First-principles data

CuGePSe [R3m] | DFT (PBEsol) | volume per atom: 20.1 A^3/atom
Ca₂Pd₂Cd [Immm] | HISS | volume per atom: 23.2 A^3/atom
Cd2SnPbGe2P2As2 [P1], -0.8% biaxial strain in the (100) plane | DFT (PBEsol) | volume per atom: 23.7 A^3/atom
perovskite YGaO₃ [Pnma] | MACE-MPA-0+D3(BJ) (machine-learned potential) | volume per atom: 11.2 A^3/atom
beta-PtO₂ [Pnnm], -3% uniaxial strain along [001] | DFT (PBEsol) | volume per atom: 10.5 A^3/atom
Bi₃S₃O₂ [I4/mmm], -1.5% uniaxial strain along [100] | PET-OMAD-S+D3(BJ) (machine-learned potential) | volume per atom: 19.5 A^3/atom; vs experiment: unstrained Bi3S3O2 (I4/mmm): volume 20.31 Å³/atom (diffraction)
MgRuPdIn [F-43m], -2.4% biaxial strain in the (111) plane | optB88-vdW | volume per atom: 16.1 A^3/atom
CuAlF₆ [R-3] | SOGGA11 | volume per atom: 12.9 A^3/atom
GeZr₂O₆ [Cm] | r2SCAN+D3(BJ) | volume per atom: 12.4 A^3/atom
SrCuGe₃ [I4mm] | rev-vdW-DF2 | volume per atom: 21.0 A^3/atom
MnFe₂Co₃ [P4/mmm] | MEAM (force field) | volume per atom: 11.6 A^3/atom
V₂AuC [R-3m] | DFT (PBEsol) | volume per atom: 12.1 A^3/atom